First-principles data

Compound & Symmetry & System & experiment & Method & Remark & Result \\
\hline
BaO₃S & No. 11 & - & - & DFT (r2SCAN) & without LO-TO splitting & highest Γ-point phonon frequency 963 cm^-1 \\
BaO₈P₂Si & No. 12 & 1.5 GPa & - & G0W0+BSE & - & n_BSE(589 nm) 1.684 \\
BaZnF5 & C2/c & - & - & hybrid DFT (HSE06) & - & formation energy -2.60 eV/atom \\
CHfSZr & No. 160 & - & - & DFT (PBEsol) & without LO-TO splitting & highest Γ-point phonon frequency 592 cm^-1 \\
LiPdSiY & No. 216 & - & - & rSCAN & - & calculated VBM–CBM gap 0.57 eV \\
CaK₂S₄Sn₂ & No. 12 & +3.6% isotropic strain within the (100) plane & - & hybrid DFT (HSE06) & - & calculated minimum direct band gap 1.639 eV \\
ScSeF & P63/mmc & - & - & DFT (PBEsol) & - & volume 15.5 Å³/atom \\
Cd₃Pb₂S₃Te₂ & No. 160 & - & - & revM06 & - & calculated minimum direct band gap 2.017 eV \\
Ag₂O₂Sr & No. 164 & - & - & SCAN & - & volume 15.8 Å³/atom \\
Rb3InP2 & Ibam & - & - & r2SCAN+D4+SOC & - & average electron effective mass 0.19 m0 \\
orthorhombic S₃Sb₂ & - & +2% uniaxial strain parallel to [001] & unstrained S3Sb2 (Pnma): volume = 24.30 Å³/atom (diffraction) & rVV10 & - & volume 25.7 Å³/atom \\
CdCsCuS₂ & No. 67 & - & - & PET-OMAD-S (machine-learned potential) & - & formation energy -0.72 eV/atom \\